{"formula": "Fe₂O₆PbTi", "sg": "R3", "xc": "PBE+U", "remark": "doubtful", "effective mass of electrons [m₀]": 9.11}
{"formula": "InTe", "sg": "R3m", "experiment": "InTe (tetragonal, I4/mcm): density 6.29 g/cm³", "xc": "r2SCAN+D3(BJ)", "density ρ [g/cm3]": 5.596, "nearest-neighbor distance averaged over all atoms [Å]": 2.814, "a-axis length [Å]": 4.319, "c [Å]": 26.72, "mean distance between the tellurium site and the 3 closest atoms [Å]": 2.848}
{"formula": "Fe₃GeMo₃Sn", "sg": "Pm", "xc": "r²SCAN", "density of states within about 0.2 eV of the Fermi energy [states/eV per atom]": 0.554, "spin polarization near the Fermi level [%]": 1.19, "largest on-site spin moment [μ_B]": 2.669}
{"formula": "O₂Si", "sg": "C2", "experiment": "O2Si (phase not stated): band gap 9.0 eV (indirect)", "xc": "GGA-PBEsol", "computed band gap [eV]": 5.8}
{"formula": "PtSi", "sg": "P2₁3", "xc": "rSCAN", "density of states within about 0.2 eV of the Fermi energy [states/eV per atom]": 0.204}
{"formula": "Ga₂InN₃", "sg": "I-4m2", "case": "+2% biaxial strain in the (001) plane, other dimensions held", "xc": "GFN1-xTB (tight binding)", "ΔE vs. the undeformed cell [meV atom⁻¹]": 6.884, "mean in-plane stress σ_∥ (positive = tensile) [GPa]": 3.706}
{"formula": "BaO₉Ru₃Sr₂", "sg": "Cmmm", "xc": "MACE-MPA-0 (machine-learned potential)", "cell volume per atom [Å³/atom]": 13}
{"formula": "N₃NbV₂", "sg": "P-6", "case": "+2.25% biaxial strain in the (0001) plane", "xc": "rSCAN", "cell volume per atom [Å³/atom]": 10}
{"formula": "K3Sb", "sg": "Fm-3m", "case": "at 2 GPa", "experiment": "K3Sb (hexagonal, P63/mmc) at ambient pressure: density 2.35 g/cm³ (calculated density)", "xc": "LDA", "a-axis length [Å]": 7.899, "density ρ [g/cm3]": 3.222, "nearest-neighbor distance averaged over all atoms [Å]": 3.420}
{"formula": "AgMg3", "sg": "P63/mmc", "experiment": "a = 4.88, c = 7.79 Å", "xc": "GGA-PBEsol", "density ρ [g/cm3]": 3.849, "nearest-neighbor distance averaged over all atoms [Å]": 2.964, "a-axis length [Å]": 6.081, "c [Å]": 4.870, "mean distance between the magnesium site and the 12 closest atoms [Å]": 3.026}
{"formula": "In₅N₆Sc", "sg": "Cm", "xc": "GFN1-xTB (tight binding)", "remark": "without LO-TO splitting", "highest phonon wavenumber at q = 0 (without LO–TO splitting) [cm^-1]": 611}
{"formula": "ReS₄Ti", "case": "freestanding sheet", "xc": "r²SCAN", "remark": "doubtful: it includes the strain energy of another functional's geometry", "enthalpy of formation [eV/atom]": -1.0}
{"formula": "SnO2", "sg": "P42/nmc", "experiment": "SnO2 (P42/mnm): band gap 3.6 eV (n-type)", "xc": "HSE", "computed band gap [eV]": 2.3}
{"formula": "Pb3Ti2SnO9", "sg": "P4mm", "case": "-0.75% biaxial strain in the (001) plane", "xc": "GGA-PBE", "computed band gap [eV]": 1.7}
{"formula": "BaO₆Sc₂Zr", "sg": "R32", "xc": "SevenNet-l3i5 (machine-learned potential)", "cell volume per atom [Å³/atom]": 14}
{"formula": "AuS", "sg": "P6₃mc", "xc": "SCAN", "density of states within about 0.2 eV of the Fermi energy [states/eV per atom]": 0.623, "average electron speed at the Fermi level [10⁵ m/s]": 5.050}
{"formula": "Ba₂InNbO₆", "sg": "P4/mmm", "case": "-1% biaxial strain in the (001) plane", "xc": "SevenNet-l3i5 (machine-learned potential)", "cell volume per atom [Å³/atom]": 15}
{"formula": "Fe", "sg": "Fm-3m", "experiment": "Fe (Im-3m): longitudinal speed of sound 5950 m/s (polycrystal, electrolytic), transverse speed of sound 3200 m/s, or 3.2 km/s, Debye temperature 460 K (298 K, calorimetric, from heat capacity); Fe (α, bcc, Im-3m): Poisson's ratio 0.28", "xc": "GGA-PBE", "remark": "doubtful", "C44 [GPa]": 248.4, "Poisson's ratio ν_H in the Hill approximation": 0.241, "aggregate compressional wave velocity V_P [km/s]": 7.589, "isotropic aggregate V_S [km/s]": 4.433, "Debye temperature derived from elastic moduli [K]": 674.0}
{"formula": "ordered Sr₀.₈₇₅Ca₀.₁₂₅TiO₃", "sg": "Pm-3m", "case": "+0.5% biaxial strain in the (111) plane", "xc": "GGA-PBE", "remark": "doubtful", "hole eff. mass (directional harmonic avg.) [m₀]": 1.184}
{"formula": "rutile GeO₂", "xc": "PET-MAD-S 1.6 (machine-learned potential)", "lowest zone-center optical phonon frequency (negative if imaginary) [cm^-1]": 169.8}
{"formula": "Cd₂MgO₄Sn", "sg": "Pmm2", "case": "+0.8% biaxial strain in the (001) plane", "xc": "rev-vdW-DF2", "computed band gap [eV]": 0.9}
{"formula": "O3-NiO₂", "case": "started as C2/m", "xc": "vdW-DF2", "computed band gap [eV]": 0.7}
{"formula": "O₆PbSnSrTi", "sg": "Pmm2", "case": "+1.5% biaxial strain in the (001) plane", "xc": "LDA", "cell volume per atom [Å³/atom]": 13}
{"formula": "SnZnO2", "sg": "P4mm", "xc": "PBE+D3(BJ)", "remark": "doubtful", "hole eff. mass (directional harmonic avg.) [m₀]": 1.005}
{"formula": "ordered Ti₀.₅Zr₀.₅Te₂", "sg": "P2/m", "experiment": "c = 6.55 Å (X-ray diffraction, on the paper's own axes)", "xc": "rev-vdW-DF2", "a-axis length [Å]": 6.576, "lattice constant b [Å]": 3.838, "c [Å]": 6.689, "density ρ [g/cm3]": 6.388, "nearest-neighbor distance averaged over all atoms [Å]": 2.810, "angle β between the conventional lattice vectors a and c [deg]": 90.17}
{"formula": "TiO2", "case": "sheet", "xc": "GGA-PBE", "remark": "doubtful: it includes the strain energy of another functional's geometry", "enthalpy of formation [eV/atom]": -2.9}
{"formula": "C₄Si₃Zr", "sg": "P3m1", "xc": "GFN1-xTB (tight binding)", "lowest zone-center optical phonon frequency (negative if imaginary) [cm^-1]": 63.86}
{"formula": "ordered Cd₀.₅Hg₀.₅Cl₀.₇₅I₁.₂₅", "sg": "Pmm2", "case": "+3% biaxial strain in the (001) plane, other dimensions held", "xc": "PBE+D3(BJ)", "computed band gap [eV]": 1.2}
{"formula": "Ag₂As₂Sr", "sg": "P4/nmm", "xc": "MS2", "remark": "doubtful: it includes the strain energy of another functional's geometry", "enthalpy of formation [eV/atom]": -0.5}
{"formula": "LaNaO₆Zr₂", "sg": "I-42m", "xc": "SevenNet-0 (machine-learned potential)", "lowest zone-center optical phonon frequency (negative if imaginary) [cm^-1]": -131.7}
{"formula": "KSrI3", "sg": "P4/mbm", "xc": "GGA-PBE", "enthalpy of formation [eV/atom]": -1.7}
{"formula": "pyrochlore La₂O₇Ti₂", "sg": "Fd-3m", "case": "+1.5% uniaxial strain along [110]", "xc": "CHGNet 0.3.0 (machine-learned potential)", "ΔE vs. the undeformed cell [meV atom⁻¹]": 1.475, "uniaxial stress (tension positive) [GPa]": 2.357}